DFT results

Within PET-OMat-S (machine-learned potential), Cu4ZnCdAl2Te8 (Amm2) is found to have a mean atomic volume of 28.4 Å3/atom. Hg4SeTe2S (P1) was studied in SevenNet-l3i5+D3(BJ) (machine-learned potential), where its mean atomic volume equals 30.6 Å3/atom. NpAu2Ge2 (Fmmm) was studied in MACE-MPA-0 (machine-learned potential) (remark: not the ground state), where its mean atomic volume equals 20.3 Å3/atom. SrTiO3 (Amm2) was studied in rigid-ion Morse (force field) (remark: doubtful), where its mean atomic volume equals 12.1 Å3/atom. Measurements on SrTiO3 (Pm-3m) find a volume of 11.91 Å³/atom (diffraction). Zr2Sn (Pnma) was studied in PET-MAD-S 1.6 (machine-learned potential), where its mean atomic volume equals 22.4 Å3/atom. Within PET-MAD-S 1.6 (machine-learned potential), Ba3Ge4 (Immm) is found to have a mean atomic volume of 30.7 Å3/atom. Experimentally, Ba3Ge4 (Cmmm) has a volume of 31.12 Å³/atom (diffraction). CsRbCd2As2 (P4mm) was studied in DFT (PBEsol), where its mean atomic volume equals 29.8 Å3/atom. BaCaZn2Sn2 (Cm) was studied in SevenNet-l3i5 (machine-learned potential), where its mean atomic volume equals 28.2 Å3/atom. Ti2Ag3AuGa2 (P4mm) was studied in DFT (PBEsol), where its mean atomic volume equals 16.4 Å3/atom. Within DFT (PBEsol), Pt2Ni5 (I4/mmm) is found to have a mean atomic volume of 11.9 Å3/atom. Sc2Nb2Fe2SiGe3 (Cm) was studied in MACE-MPA-0 (machine-learned potential), where its mean atomic volume equals 16.0 Å3/atom. CaMg3Ti4O12 (Pm) was studied in MACE-MPA-0 (machine-learned potential), where its mean atomic volume equals 10.6 Å3/atom. FeIn3 (P42/mnm) was studied in AM05, where its mean atomic volume equals 20.4 Å3/atom. Within optPBE-vdW, YAu3 (Pmmn) is found to have a mean atomic volume of 20.5 Å3/atom. Within PET-OMat-S (machine-learned potential), Sc10FeRu (P-1) is found to have a mean atomic volume of 21.9 Å3/atom. Within DFT (r2SCAN), Ta3In (P4/mmm) is found to have a mean atomic volume of 18.7 Å3/atom. Within r2SCAN+SOC, IrRh (Pmmn) is found to have a mean atomic volume of 14.0 Å3/atom. Within DFT (PBEsol), BaSrLaO3 (C2/c) is found to have a mean atomic volume of 17.8 Å3/atom. Within DFT (PBEsol), Y4Ir2Pd (R-3m) is found to have a mean atomic volume of 22.2 Å3/atom. Within rVV10, 1T-NbS2 (P-3m1) is found to have a mean atomic volume of 19.9 Å3/atom. Within DFT (PBEsol), Cr5Ir4 (I4/mmm) (remark: doubtful: two programs disagree under PBEsol) is found to have a mean atomic volume of 12.6 Å3/atom. Within DFT (PBEsol), SrCa5Zn4Ga2 (P3m1) is found to have a mean atomic volume of 24.3 Å3/atom. Fr2NaInF6 (Fm-3m) was studied in DFT (PBEsol), where its mean atomic volume equals 18.2 Å3/atom. Within DFT (PBEsol), Ba2AgO4 (Fmmm) is found to have a mean atomic volume of 15.7 Å3/atom.